First-principles data

Calculations on BaCaTi2O6 (barium calcium titanium oxide) (P4/mmm) (-1% uniaxial strain along [001]) with rigid-ion Morse (force field) yield a strain energy per atom of 0.645 meV per atom and a uniaxial stress (tension positive) of -1.748 GPa.

Calculations on ZrSnCl8 (zirconium tin chloride) (P2) with PBE+D3(BJ) yield a G_H of 6.23 GPa, a Young's modulus (Voigt–Reuss–Hill average) of 15.78 GPa and a ν (Hill average) of 0.267.

Calculations on AuScO3 (C2/c) with SevenNet-l3i5 (machine-learned potential) yield a volume per atom of 13.4 Å^3/atom.

With DFT-LDA, we obtain for SbAl3PAs3 (Pm) an E_f of -0.23 eV per atom.

With revPBE, we obtain for cubic perovskite CsPbI3 a ν (Hill average) of 0.293, a polycrystalline longitudinal elastic wave velocity v_l of 2.183 km s⁻¹, a transverse acoustic velocity v_T in polycrystalline form of 1.181 km s⁻¹ and a Debye temperature derived from elastic moduli of 102.9 K.

With PBE+D3(BJ), we obtain for HfSSe (P3m1) (P3m1 order with 38% unlike pairs) a computed band gap of 0.17 eV.

Calculations on GaAlP2 (gallium aluminum phosphide) (R3m) with GGA-PBE yield an elastic stiffness c33 of 163.1 GPa, an elastic stiffness c44 of 43.42 GPa, a ν (Hill average) of 0.245, a theoretical Vickers hardness (H_v, empirical model) of 7.428 GPa, a polycrystalline longitudinal elastic wave velocity v_l of 6.789 km s⁻¹ and a transverse acoustic velocity v_T in polycrystalline form of 3.947 km s⁻¹.

With MACE-MPA-0 (machine-learned potential), we obtain for HfZr2SnSe8 (hafnium zirconium tin selenide) (I-4) a lowest optical phonon frequency at Γ (imaginary shown as negative) of 32.24 cm⁻¹.

With HSE06@PBE, we obtain for Sn3PO4F3 (R3) (+1.6% uniaxial strain along [1-100]) a computed band gap of 4.80 eV. In the lab, unstrained Sn3PO4F3 (R3) shows a band gap of 4.31 eV (powder, 295 K, diffuse reflectance).

With GGA-PBE, we obtain for Ga2O3 (gallium oxide) (R3m) a volume per atom of 10.7 Å^3/atom. Experiment gives Ga2O3 (C2/m) a volume of 10.44 Å³/atom (273 K, diffraction).

Calculations on FeCoF4 (iron cobalt fluoride) (Cmmm) (-2.4% uniaxial strain along [010]) with revPBE yield a net magnetization of 0.21 μB/atom.

Calculations on MgZnGe2O6 (Cm) with rigid-ion Morse (force field) yield a bulk modulus K of 124 GPa.

Calculations on CuInSnO4 (copper indium tin oxide) (Pmc2_1) (at 10 GPa) with r²SCAN yield a unit cell dimension a of 3.146 Å, a b of 9.362 Å, a unit cell dimension c of 5.338 Å, a mass per unit volume of 7.628 g/cc, a mean nearest-neighbor separation of 2.081 Å and a shortest Cu–neighbor distance in the first coordination shell of 2.114 Å.

Calculations on a sheet of NiClI (+2.4% biaxial strain in its plane) with rSCAN (remark: doubtful) yield a maximum atom-resolved spin moment of 1.485 μB.

Calculations on Ag5AsS4 (Cmc2_1) with TPSS yield a computed smallest valence-to-conduction band gap at the same k-point of 0.835 eV.

Calculations on NbSnTe4 (niobium tin telluride) (P3m1) (on the lattice of VSnTe4) with DFT-LDA yield a D(E) averaged from about 0.2 eV below to about 0.2 eV above E_F of 0.813 states/eV per atom.